DFT results

We ran r²SCAN on Gd₂Al₃ (#166) and found that its volume is 22.5 A^3/atom.
We ran r2SCAN+rVV10 on Hg₄CdS₅ (#119) and found that its volume is 25.5 A^3/atom.
We ran r2SCAN+rVV10 on SrGa2Te4 (Cccm) and found that its volume is 32.8 A^3/atom. Experiment gives it a volume of 32.54 Å³/atom (diffraction).
When HfVSi (#129) is calculated with r²SCAN, the volume is 15.8 A^3/atom.
We ran r2SCANh on Ag₄In₄PoO₄(SeO₄)₇ (#8) and found that its volume is 14.8 A^3/atom.
When Na₂VO₃ (#12) is calculated with r²SCAN, the volume is 10.7 A^3/atom.
When TlSrAsO₄ (#19) is calculated with r²SCAN, the volume is 15.8 A^3/atom.
When SrGa₃Ge (#107) is calculated with r2SCAN+rVV10, the volume is 21.2 A^3/atom.
When Sr₁₅CdIn₁₆O₄₀ (#1) is calculated with r2SCANh, the volume is 15.4 A^3/atom.
When TiS (#187) is calculated with r2SCAN+rVV10, the volume is 14.7 A^3/atom. In the lab, TiS (R-3m) shows a volume of 14.86 Å³/atom (diffraction).
We ran r²SCAN on Mg₂ZrCu (#139) and found that its volume is 19.1 A^3/atom.
When beta-HgS is calculated with r2SCAN+rVV10, the volume is 25.6 A^3/atom. As measured, HgS (F-43m) has a volume of 25.05 Å³/atom (diffraction).
When Ca₅ZnO₆ (#12) is calculated with r2SCAN+rVV10, the volume is 13.0 A^3/atom.
We ran r²SCAN on D023 ZrAl₃ (#139) and found that its volume is 17.2 A^3/atom. In experiments on it, the volume is 17.28 Å³/atom (diffraction).
When G-phase MnAl₁₂ is calculated with r²SCAN, the volume is 15.9 A^3/atom.
When BaSr₈Ca₁₈O₂₇ (#166) is calculated with r²SCAN, the volume is 15.0 A^3/atom.
When Hf₃ZrN₄ (#65) is calculated with r²SCAN, the volume is 11.7 A^3/atom.
We ran r2SCAN+rVV10 on Zr₃O₃N₂ (#63) and found that its volume is 14.2 A^3/atom.
When DyCu₄Al (#156) is calculated with r²SCAN, the volume is 15.1 A^3/atom.
When Ba₃In₂WO₉ (#164) is calculated with HSE, the volume is 14.4 A^3/atom.
When Mo26Ge (Im-3m) (no spin) is calculated with r²SCAN, the volume is 15.6 A^3/atom.
We ran r²SCAN on Ba₃CaNb₂O₉ (#164) and found that its volume is 14.8 A^3/atom.
When AlNbO4 (Pm) is calculated with HSE, the volume is 11.8 A^3/atom.
When Na2HgSnS4 (I-4) is calculated with r2SCAN+rVV10, the volume is 26.1 A^3/atom.